At the r²SCAN level, K2Ca2(SO4)3 (space group P212121) shows an atomic volume of 14.4 Å³/atom.
At the r²SCAN level, La7Rh3 (space group P63mc) shows an atomic volume of 29.4 Å³/atom.
As measured, NbNaO3 (Pbcm) has a volume of 11.92 Å³/atom (diffraction). At the r²SCAN level, T2-phase NbNaO₃ shows an atomic volume of 11.9 Å³/atom.
At the r²SCAN+rVV10 level, tetragonal RbI₃O₈ (space group P-4, No. 81) shows an atomic volume of 16.9 Å³/atom.
At the r²SCAN level, orthorhombic In₇Cu₂La₃ (space group Cmmm, No. 65) shows an atomic volume of 25.4 Å³/atom.
At the r²SCAN+rVV10 level, Tl2Pb3UTe6 (space group C2/m) shows an atomic volume of 35.0 Å³/atom.
According to r²SCAN+rVV10, monoclinic Dy₂PmK₃Se₆ (space group C2/m, No. 12) has an atomic volume of 28.9 Å³/atom.
According to r²SCAN, monoclinic Sn₄Pt₂La₃ (space group C2/m, No. 12) has an atomic volume of 27.4 Å³/atom.
At the r²SCAN+rVV10 level, orthorhombic K₄Br₂ClF (space group Imma, No. 74) shows an atomic volume of 29.4 Å³/atom.
According to r²SCAN, monoclinic EuNa₂IO₆ (space group P2₁/c, No. 14) has an atomic volume of 12.9 Å³/atom.
At the r²SCAN level, orthorhombic Rh₂NiTe₂ (space group Ibam, No. 72) shows an atomic volume of 17.4 Å³/atom.
According to r²SCAN+rVV10, hexagonal Mg₃Tl₅Br₁₂ (space group P-62m, No. 189) has an atomic volume of 29.8 Å³/atom.
According to r²SCAN+U+rVV10, MnGaIBr4 (space group P-1) has an atomic volume of 32.2 Å³/atom.
According to r²SCAN, NbCo2Ir (space group Cmcm) has an atomic volume of 13.2 Å³/atom.
According to r²SCAN, orthorhombic GaNi₂Dy₆ (space group Immm, No. 71) has an atomic volume of 24.1 Å³/atom.
According to r²SCAN, tetragonal Pd₉V₂Hf (space group I4/mmm, No. 139) has an atomic volume of 15.0 Å³/atom.
According to r²SCAN, orthorhombic GaCa₃Ge₃ (space group Imm2, No. 44) has an atomic volume of 23.8 Å³/atom.
According to r²SCAN+rVV10, triclinic C₁₂H₁₅CuN₃O₅ (space group P-1, No. 2) has an atomic volume of 10.1 Å³/atom.
Experimentally, Sn5Ir6B2 (P-62m) has a volume of 16.18 Å³/atom (diffraction). At the r²SCAN level, hexagonal Sn₅Ir₆B₂ (space group P-62m, No. 189) shows an atomic volume of 16.5 Å³/atom.
Measurements on Na2AlSi3O9H (P-1) find a volume of 12.48 Å³/atom (diffraction). According to r²SCAN, ussingite (Na₂AlSi₃O₉H) has an atomic volume of 12.4 Å³/atom.
According to r²SCAN, rhombohedral BeCu₄Hf (space group R3m, No. 160) has an atomic volume of 12.4 Å³/atom.
In the lab, SnAu2U (Fm-3m) shows a volume of 21.10 Å³/atom (diffraction). According to r²SCAN, tetragonal SnAu₂U (space group I4/mmm, No. 139) has an atomic volume of 22.2 Å³/atom.
According to r²SCAN, cubic PtEuBa₂O₆ (space group Fm-3m, No. 225) has an atomic volume of 15.0 Å³/atom.
According to r²SCAN, cubic CdLiCs₂F₆ (space group Fm-3m, No. 225) has an atomic volume of 16.4 Å³/atom.